Computed values

At the GGA-PBEsol level, Sn$_2$Si$_4$C$_3$Ge$_3$ in Cm shows a formation energy of 0.37 eV per atom.
At the GGA-PBEsol level, KCrAs$_2$S$_7$ in C2 shows a formation energy of -0.37 eV per atom.
At the r2SCAN+D3(BJ) level, a sheet of TaSnS3Se in Pm (1 layer) shows a formation energy of -0.72 eV per atom.
At the MACE-MPA-0 (machine-learned potential) level, BaPbZrNbO6 in I4/mmm shows a formation energy of -2.72 eV per atom.
At the GGA-PBE level, AuPTeI in Pmc2$_1$ shows a formation energy of -0.01 eV per atom.
According to DFT-LDA, HfSSe in P2$_1$/m (remark: doubtful: it includes the strain energy of another functional's geometry) has a formation energy of -1.51 eV per atom.
According to optB86b-vdW, HfMo in Cmmm (remark: doubtful: it includes the strain energy of another functional's geometry) has a formation energy of 0.07 eV per atom.
At the PET-OMAD-S (machine-learned potential) level, Sc$_3$YIn$_2$Al$_3$N$_9$ in P31m shows a formation energy of -1.23 eV per atom.
According to GGA-PBEsol, Hf2CuAl3 in Cm has a formation energy of -0.40 eV per atom.
At the DFT-LDA level, InGa$_2$As$_3$ in Imm2 shows a formation energy of -0.27 eV per atom.
At the PBEsol+D3(BJ) level, Ca$_6$SiGeO$_2$ in Imm2 (remark: doubtful: it includes the strain energy of another functional's geometry) shows a formation energy of -1.71 eV per atom.
According to MACE-MPA-0 (machine-learned potential), PtTe2 in P-3m1 has a formation energy of -0.44 eV per atom. Experiment gives PtTe2 (P-3m1) a formation enthalpy of -81 kJ/mol (powder, 298.15 K, calorimetry).